DFT-PBEsol gives zircon-type ZrSiO4 a computed energy band gap of 4.69 eV. In the lab, it shows a band gap of 7.1 eV (estimate from synchrotron-excited luminescence spectra). PBE+D3(BJ) gives antifluorite Na2S in Fm-3m, #225 a computed energy band gap of 2.65 eV.